r2SCAN meta-GGA predicts that BNi₃ (Pnma, orthorhombic) has an a-axis lattice constant of 5.153 Å, a b lattice parameter of 6.556 Å, a lattice constant c of 4.338 Å, a density of 8.470 g/cc, a mean nearest-neighbour distance of 2.009 Å and a minimum first-shell distance around B of 2.009 Å. Measurements on it find a = 5.222, b = 6.617, c = 4.392 Å (293 K, diffraction, on the paper's own axes) and a density of 8.17 g/cm³ (298 K).
DFT (PBE) predicts that Ag₃GaPd₃Sb (R3m, rhombohedral) has a formation energy of -0.13 eV atom⁻¹.
optB88-vdW predicts that MoS₄Ta (P-6m2, hexagonal) (P = 0.5 GPa) has a volume of 18.9 Å3/atom.
DFT (PBEsol) predicts that ordered Ge₀.₅Si₂.₅N₄ (I-4, tetragonal) ((110) plane strained biaxially by -2%) has an energy difference ΔE with respect to the unstrained lattice of 13.81 meV atom⁻¹ and an average of the two in-plane principal stresses (tension taken as positive) of -11.30 GPa.
DFT-LDA gives cubic O₂Zr (Fm-3m, cubic) (remark: doubtful: it includes the strain energy of another functional's geometry) a formation energy of -3.93 eV atom⁻¹. Experimentally, O2Zr (monoclinic, P21/c) has a formation enthalpy of -1080 kJ/mol, or -3.73 eV/atom (298 K).
CHGNet 0.3.0+D3(BJ) (machine-learned potential) gives O₅Ta₂ (Cmmm, orthorhombic) (initial space group Cmmm) a volume of 14.0 Å3/atom. Measurements on O5Ta2 (Pmmm) find a volume of 12.73 Å³/atom (diffraction).
DFT (PBEsol) gives AsTi (Fm-3m, cubic) a volume of 16.8 Å3/atom.
SCAN gives SnPb4Ge5 (I-4m2) a formation energy of 0.18 eV atom⁻¹.
DFT (PBEsol) gives ordered Sn₀.₂₅Si₀.₇₅ (P3m1, trigonal) (under +1.5% shear between [11-20] and [0001]) a DOS near EF (about ±0.4 eV) of 0.176 states/eV per atom, an energy difference ΔE with respect to the unstrained lattice of 0.548 meV atom⁻¹ and a τ of 0.499 GPa.
rSCAN gives ordered Zr₀.₂₅Ti₀.₇₅Si (Pmc2₁, orthorhombic) (Pmc21 ordered phase, 40% dissimilar pairs) (remark: doubtful: it includes the strain energy of another functional's geometry) a total-energy difference E − E(ordered P21/m) of -2.328 meV atom⁻¹.
r2SCAN meta-GGA predicts that C₅Hf₄W (R-3m, rhombohedral) (uniaxial [0001] strain of +2.4%, laterally clamped) has a DOS near EF (about ±0.2 eV) of 0.168 states/eV per atom.
rev-vdW-DF2 predicts that a sheet of WV2MoO10 (+1% biaxial strain in its plane) has a magnetization M of 0.14 μ_B/atom.
DFT (PBEsol) predicts that tetragonal perovskite O₃PbTi ((001) plane strained biaxially by -1%) (remark: doubtful) has a birefringence Δn (ne − no) of -0.107.
DFT (PBE) gives Pb2Hg3S4Se (Imm2) (remark: doubtful) an orientationally averaged effective hole mass (harmonic average) of 0.611 mₑ.
DFT (PBEsol) predicts that BaHfZn₂ (P4/mmm, tetragonal) (uniaxial strain ∥ [110]: -2%) has a DOS near EF (about ±0.2 eV) of 0.605 states/eV per atom, a ⟨vF⟩ of 4.172 10⁵ m/s, an energy difference ΔE with respect to the unstrained lattice of 2.368 meV atom⁻¹ and an axial stress under uniaxial loading (tensile positive) of -1.749 GPa.
DFT (PBE) predicts that CSi (P6₃mc, hexagonal) ((0001) plane strained biaxially by +1.6%) has an a-axis lattice constant of 3.144 Å, a lattice constant c of 40.38 Å, a density of 3.082 g/cc, a mean nearest-neighbour distance of 1.903 Å, a minimum first-shell distance around C of 1.901 Å and a longest C–X distance (X = first-shell neighbor) of 1.920 Å. In experiments on unstrained CSi (α, P63mc), the density is 3220 kg/m³ (298 K).
DFT (PBEsol) gives InN₆Sc₂Y₃ (Cm, monoclinic) ((010) plane strained biaxially by -0.75%) a calculated band gap Eg of 0.53 eV.
DFT (PBE) predicts that chalcopyrite BCuS₂ has a volume of 14.4 Å3/atom.
DFT (PBEsol) predicts that CHfNTi (R-3m, rhombohedral) (uniaxial strain ∥ [11-20]: -1%) has a volume of 10.7 Å3/atom.
DFT (PBEsol) predicts that Hf₆O (P-31c, trigonal) ((0001) plane strained biaxially by +2%) has a calculated band gap Eg of 0.00 eV.
DFT (PBE) gives ordered Hf₀.₅Zr₀.₅O₂ (I-4m2, tetragonal) a B0 of 181 GPa.
HSE06 hybrid DFT predicts that rock-salt RbBr (Fm-3m) has a calculated band gap Eg of 5.33 eV. Experiment gives it a band gap of 7.51 eV (NaCl structure).
GFN1-xTB (tight binding) gives MoSe₄Ti (P-6m2, hexagonal) (uniaxial strain ∥ [0001]: +1%) (remark: doubtful: it relaxed to a cell whose proportions differ from the given one's by over 8%) a calculated band gap Eg of 0.00 eV.
DFT (PBEsol) predicts that TaAs (I41md) has a polycrystalline shear modulus in the Voigt-Reuss-Hill approximation of 98.55 GPa, a VRH Young's modulus of 252.3 GPa, an elastic stiffness c11 of 309.2 GPa, an elastic stiffness c12 of 169.5 GPa, an elastic stiffness c13 of 131.2 GPa and an elastic stiffness c33 of 257.9 GPa.
MACE-MPA-0 (machine-learned potential) predicts that ordered Ga₀.₅Al₁.₅O₃ (R32, rhombohedral) has a total-energy difference E − E(ordered R3) of 7.849 meV atom⁻¹.
DFT (PBE) predicts that GaAlN2 (Cm) has a density of 4.624 g/cc, a mean nearest-neighbour distance of 1.919 Å, an a-axis lattice constant of 11.65 Å, a b lattice parameter of 3.174 Å, a lattice constant c of 5.491 Å and a β angle of the conventional unit cell of 118.1 deg.
SevenNet-l3i5 (machine-learned potential) predicts that ordered W₀.₅Mo₀.₅N (P-3m1, trigonal) (-1.5% equibiaxial strain in (0001), other strain components zero) has an energy difference ΔE with respect to the unstrained lattice of 10.58 meV atom⁻¹ and an average of the two in-plane principal stresses (tension taken as positive) of -11.34 GPa.
PET-MAD-S 1.6 (machine-learned potential) predicts that C₇Si₅ (C2, monoclinic) has a min. optical phonon freq. at Γ (imag. as negative) of 321.9 cm⁻¹.
r2SCAN meta-GGA gives a freestanding sheet of GaTe (both in-plane lattice constants changed by +3%) an E_vac − E_VBM of 5.45 eV.
SevenNet-l3i5 (machine-learned potential) predicts that Fe₂Ni₅Pt (P4/mmm, tetragonal) has a formation energy of -0.10 eV atom⁻¹.
DFT-LDA gives Cd₂MgTe₃ (P6₃mc, hexagonal) a calculated band gap Eg of 0.78 eV.
MACE-MPA-0+D3(BJ) (machine-learned potential) gives La2TaNbO8 (P2) a volume of 13.8 Å3/atom.